Calculated properties

Compound	Space group	System	Method	Result	expt.
GePbC₃	R3̄m, No. 166	-	r²SCAN+rVV10	theoretical bandgap energy 0.00 eV	-
Au₂LaBaAs₂	P3̄m1, No. 164	-	GGA-PBEsol	E_f -0.97 eV/atom	-
CuIrSc₂	Fm3̄m, No. 225	(110)-plane biaxial strain: +1.6%	DFT-LDA	density of electronic states g(E) within roughly 0.2 eV on either side of the Fermi level 0.620 states/eV per atom; average v_F 4.678 10⁵ m/s	-
MoZrHfN₃	P6₃mc, No. 186	-	r2SCAN meta-GGA	atomic volume 11.2 Å³ per atom	-
TaCa₃N₃	Cmcm, No. 63	-	MACE-MPA-0 (machine-learned potential)	compression modulus 80 GPa	-
Al₄Au₃Pt₃Ca₂	Cmmm, No. 65	-	HSE06 hybrid DFT	maximum phonon frequency at Γ (simulation cell) 383.1 cm⁻¹	-
BaPdO3	Pm-3m	-	LAK	atomic volume 13.9 Å³ per atom	-
Fe3Si	Fm-3m	-3.6% uniaxial strain along [110]	HSE06 hybrid DFT	theoretical bandgap energy 0.00 eV	unstrained Fe3Si (Fm-3m): band gap = 0 eV (metallic, no gap)
TlAg₂NaCl₆	R3, No. 146	-	r2SCAN meta-GGA	min. optical phonon freq. at Γ (imag. as negative) 37.62 cm⁻¹	-
Zr₂NaPTe₂	R3̄m, No. 166	-	GGA-PBEsol	E_f -1.19 eV/atom	-
AlTiAu₂	P4/mmm, No. 123	-	HISS	density of electronic states g(E) within roughly 0.2 eV on either side of the Fermi level 0.318 states/eV per atom; spin polarization near E_F 9.82 %; largest atomic spin magnetic moment 1.081 Bohr magnetons	-
corundum-type gallium sesquioxide	-	+1.5% axial strain in the [11̄00] direction	r2SCAN meta-GGA	atomic volume 9.7 Å³ per atom	unstrained Ga2O3 (C2/m): volume = 10.44 Å³/atom (273 K, diffraction)